Calculated properties

According to EAM (force field), Mg₆AuAg (space group P4/mmm) has a bulk modulus of 52 GPa.
At the PET-MAD-S 1.6+D3(BJ) (machine-learned potential) level, HfCl₄ (hafnium tetrachloride) (space group P2/c) shows a volume of 27.2 Å³ per atom. As measured, it has a volume of 27.35 Å³/atom (diffraction).
At the MEAM (force field) level, CsCl-type iron monoaluminide (+2% biaxial strain in the (110) plane, other dimensions held) shows an energy relative to the unstrained cell of 8.490 meV/atom and a mean in-plane stress, positive in tension of 5.186 GPa.
At the PET-OMat-S (machine-learned potential) level, CoRhAl₆ (space group P-6m2) shows a shear modulus (Hill average) of 50.25 GPa, a Young's modulus (Hill average) of 133.3 GPa, an elastic constant C11 of 209.5 GPa, an elastic constant C12 of 139.4 GPa, an elastic constant C13 of 50.44 GPa and an elastic constant C33 of 253.7 GPa.
At the r²SCAN level, Sr₃HfPb₂O₉ (space group Cmmm) shows a density of 7.510 g/cm³, a mean distance to the nearest neighbour of 2.215 Å, a lattice constant a of 5.919 Å, a lattice constant b of 17.86 Å, a lattice constant c of 4.181 Å and a mean distance from the Pb site to its 6 nearest neighbours of 2.123 Å.
At the AM05 level, monoclinic hafnia (space group P2₁/c) shows a theoretical band gap of 4.01 eV. In the lab, it shows a band gap of 5.8 eV (monoclinic).
According to HSE06@PBE, ZnS (zinc sulphide) (space group P3m1) has a theoretical smallest direct gap of 3.340 eV. In experiments on ZnS (sphalerite, F-43m), the band gap is 3.6 eV (at Γ).
At the PBE level, Tl₂Ga₂SbBi₃ (space group Pm) (remark: doubtful: it includes the strain energy of another functional's geometry) shows a formation energy of 0.08 eV per atom.
According to HSE06@PBE, LaTaN₂O (space group Fmmm) (-1% uniaxial strain along [010]) has a theoretical smallest direct gap of 1.912 eV. In the lab, unstrained LaTaN2O (alloy, Imma) shows a band gap of 2.0 eV (optical measurement).
At the PET-MAD-S 1.6 (machine-learned potential) level, ZnSiN2 (space group R3m) shows a volume of 10.4 Å³ per atom.
According to PBE, Cd₃SSeTe (space group Imm2) (+2% biaxial strain in the (001) plane) has a longest distance from Te to its first shell of neighbours of 2.836 Å and a strain normal to the (001) plane of -2.863 %.
At the PBE+U level, NaLuVO₄ (space group Pbcm) shows a lattice constant a of 11.68 Å, a lattice constant b of 5.483 Å and a lattice constant c of 5.353 Å.